DFT results

[r2SCAN meta-GGA] Cu1 Ga1 Ge2 N4 (I-4): ion-clamped dielectric constant (r²SCAN) = 6.89
[HSE06 hybrid DFT] Bi2 O6 S1 (C2/c): formation energy = -1.34 eV per atom
[PBEsol, at the ground state's structure] SrCaSiO4 (Pnma), site: Sr: estimated energy separation from the Ce³⁺ 5d state to the conduction band minimum = 0.57 eV
[r2SCAN+U] iron vanadium oxide FeVO4 (P-1): incompressibility = 20 GPa; vs experiment: FeVO4 (P2/c): bulk modulus 174 GPa (high-pressure powder XRD)
[r2SCAN+rVV10] Cu1 Li1 S3 Si1 (P21): formation energy = -0.87 eV per atom
[r2SCAN meta-GGA] Ag23 Eu1 F48 Mg1 Rh7 (P1): formation energy = -1.64 eV per atom
[HSE06 hybrid DFT] barium iridium oxide BaIrO3 (Pnma): calculated band gap Eg = 0.00 eV; vs experiment: BaIrO3 (9R, C2/m): optical gap 0.15 eV (single crystal, approximate, gap opening below the 180 K magnetic transition)
[r2SCAN+rVV10] barium beryllium indium selenide Ba2BeIn2Se6 (Cc), (201) surface plane (remark: perhaps lowered by a distortion): γ_surf = 0.45 J/m^2
[r2SCAN meta-GGA] rubidium bismuth oxide Rb3BiO3 (P213): ion-clamped dielectric constant (r²SCAN) = 3.00
[r2SCAN meta-GGA] cobalt germanide Co2Ge3 (P-3m1), (11-20) surface plane: vacuum work function = 4.63 eV
[LDA against the same mixture relaxed again] K2Ba5F12 (R-3m), compare: mixture: LDA decomposition energy (compound minus competing-phase mixture) = 27 meV/atom
[G₀W₀@HSE06] SnGe6Si (R3m), start: HSE06: lowest direct QP gap from one-shot GW starting from HSE06 = 0.55 eV, minimum direct gap minus fundamental gap (G0W0 on HSE06) = 0.00 eV
[r2SCAN meta-GGA] intermetallic MgAu2Ga (P63/mmc): modulus of elasticity in shear = 40 GPa, Young's modulus (Y) = 108 GPa
[HSE06+D3] As1 Rb2 Se2 (P21/c): net magnetic moment μ = 0.00 Bohr magnetons per atom
[r2SCAN meta-GGA] cadmium tantalum niobium oxide Cd4TaNb3O14 (R-3m), (10-11) surface plane (remark: may be polar): γ_surf = 1.81 J/m^2
[r2SCAN meta-GGA] N4 O3 Sc7 (0001) surface (R-3m): γ_surf = 1.92 J/m^2
[r2SCAN meta-GGA] As3 Ga1 O9 (Cc): self-trapping energy of the hole polaron = 0.87 eV, self-trapped hole level depth = 2.18 eV
[HSE06 hybrid DFT] Ba1 Bi2 O12 Te2 (P-3): calculated smallest valence-to-conduction band separation at the same k-point = 2.96 eV
[DFT (PBEsol)] intermetallic MgPtZn (Imma): density = 9.90 g/cm³, E_compound − E_competing phases = -20 meV/atom, density of states at the Fermi level = 0.31 per eV per atom
[r2SCAN meta-GGA] indium phosphide InP (P42/mnm), (100) surface plane: r2SCAN E_ads(CH4, molecular) = -0.08 eV
[r2SCAN meta-GGA] Nb1 S2 Se2 (C2/m): net magnetic moment μ = 0.00 Bohr magnetons per atom
[r2SCAN meta-GGA] Br2 H1 Sc1 (P63/mmc): modulus of elasticity in shear = 14 GPa, Young's modulus (Y) = 36 GPa
[r2SCAN meta-GGA] Ba3O2(O2) (P63/mmc): net magnetic moment μ = 0.00 Bohr magnetons per atom
[r2SCAN meta-GGA] Ti2TlC (P63/mmc): density = 8.49 g/cm³, E_compound − E_competing phases = -42 meV/atom, cohesive energy of the solid = 5.44 eV per atom, density of states at the Fermi level = 0.28 per eV per atom; vs experiment: density 8.63 g/cm³ (theoretical density from lattice parameters)
[r2SCAN meta-GGA] Y3Pd2 (P4/mbm): formation energy = -0.72 eV per atom
[r2SCAN meta-GGA] Ba4 Ca1 Sb1 Si2 (I4/mcm): volume per atom = 37.3 A^3/atom
[HSE06 hybrid DFT] SnS2 (P-31c): calculated band gap Eg = 2.38 eV; vs experiment: SnS2 (P-3m1): band gap 2.34 eV (indirect absorption edge at 5-300 K)
[r2SCAN meta-GGA] nickel platinum phosphide NiPtP4 (P21/c): formation energy = -0.59 eV per atom
[r2SCAN meta-GGA] Zr6PtCd (F4132): modulus of elasticity in shear = 48 GPa, Young's modulus (Y) = 127 GPa
[HSEsol] mercury titanium oxide HgTiO3 (C2/m): net magnetic moment μ = 0.00 Bohr magnetons per atom
[r2SCAN meta-GGA] Ca2TiGeO6 (P21/c): self-trapping energy of the hole polaron = 0.50 eV, self-trapped hole level depth = 1.49 eV
[r2SCAN meta-GGA] intermetallic ScFePt2 (I4/mmm): volume per atom = 15.5 A^3/atom